Simulation summary

With DFT (PBEsol), we obtain for B2 YZn (Pm-3m, no. 221) an elastic constant C44 of 47.29 GPa, a Poisson's ratio (Hill average) of 0.277, a longitudinal speed of sound in a polycrystal of 4.401 km/s, a transverse speed of sound in a polycrystal of 2.443 km/s and an elastic Debye temperature of 290.2 K. When YZn (Pm-3m) is measured, the C44 is 47.3 GPa (single crystal, single-crystal measurement) and the Debye temperature is 306.8 K (single crystal, from elastic constants, single-crystal elastic constants).

Calculations on hexagonal La₂O₃ (P-3m1, no. 164) with r2SCAN meta-GGA yield a theoretical band gap of 4.2 eV. Experiment gives La2O3 (P-3m1) a band gap of 6.0 eV.

Calculations on alpha-Sc with DFT-LDA (remark: without LO-TO splitting) yield a highest zone-center phonon of 232 cm-1. Experiment gives Sc (P63/mmc) a highest zone-centre phonon of 230.5 cm⁻¹ (inelastic neutron scattering).

With PET-OMAD-S (machine-learned potential), we obtain for alpha-Ti (P6₃/mmc, no. 194) (uniaxial [1-100] strain of +0.5%) an energy relative to the unstrained cell of 0.176 meV/atom and a uniaxial stress, positive in tension of 0.715 GPa.

Calculations on HfRuMoN₃ (I4mm, no. 107) with DFT-LDA yield a density of states within about 0.2 eV of the Fermi level of 0.757 states/eV per atom.

Calculations on ordered BaZr₀.₅Ti₀.₅O₃ (Fm-3m, no. 225) with r2SCAN meta-GGA (remark: doubtful: it includes the strain energy of another functional's geometry) yield a formation energy of -3.5 eV/atom.

Calculations on NiO (F-43m, no. 216) with r2SCAN meta-GGA yield a density of states within about 0.2 eV of the Fermi level of 0.734 states/eV per atom, a mean Fermi velocity of 2.079 10⁵ m/s, a spin polarisation near the Fermi level of -100 % and a largest spin moment on one atom of 1.604 μB. Experiment gives NiO (rhombohedrally distorted rocksalt, antiferromagnetic, Fm-3m) an ordered moment of 1.9 μB (for Ni, 7.7 K, neutron powder diffraction).

With DFT (PBEsol), we obtain for TiNbO₄ (Cmmm, no. 65) a density of 5.145 g/cm³, a mean distance to the nearest neighbour of 1.982 Å, a lattice constant a of 6.621 Å, a lattice constant b of 6.756 Å, a lattice constant c of 2.955 Å and a mean distance from the Nb site to its 6 nearest neighbours of 2.021 Å.

With DFT (PBE), we obtain for Mn₅B₂P (I4/mcm, no. 140) a formation energy of -0.5 eV/atom.

With PBE+U, we obtain for TbSeVO6 (P-31c) a lattice constant a of 5.137 Å and a lattice constant c of 9.802 Å.

With PET-MAD-S 1.6 (machine-learned potential), we obtain for BiCuSeO (P4/nmm, no. 129) (uniaxial [100] strain of +0.8%) a volume of 17 Å³/atom.

Calculations on Ge3Ga2Te6 (R3m) (+1% biaxial strain in the (0001) plane) with rev-vdW-DF2 yield a lattice constant a of 4.153 Å, a lattice constant c of 60.74 Å, a density of 6.165 g/cm³, a mean distance to the nearest neighbour of 2.831 Å, a shortest distance from Te to its first shell of neighbours of 2.810 Å and a longest distance from Te to its first shell of neighbours of 2.990 Å.

With DFT-LDA, we obtain for Ag₃Bi (P-6m2, no. 187) a volume of 20 Å³/atom.

Calculations on rock-salt YAs with DFT (PBEsol) yield a density of 5.720 g/cm³, a mean distance to the nearest neighbour of 2.876 Å, a lattice constant a of 5.751 Å and a mean distance from the Y site to its 6 nearest neighbours of 2.876 Å. Experimentally, it has a density of 5.59 g/cm³ (cubic) and a = 5.786 Å (NaCl type).

Calculations on ScCo₄Si (P-6m2, no. 187) (-1.2% isotropic strain within the (0001) plane) with DFT (PBE) yield a magnetic moment of 0.7 μB/atom.

With r2SCAN meta-GGA, we obtain for SrPdGa₃ (Cmcm, no. 63) (uniaxial [100] strain of +1%) a density of states within about 0.2 eV of the Fermi level of 0.277 states/eV per atom, an energy relative to the unstrained cell of 0.570 meV/atom and a uniaxial stress, positive in tension of 0.881 GPa.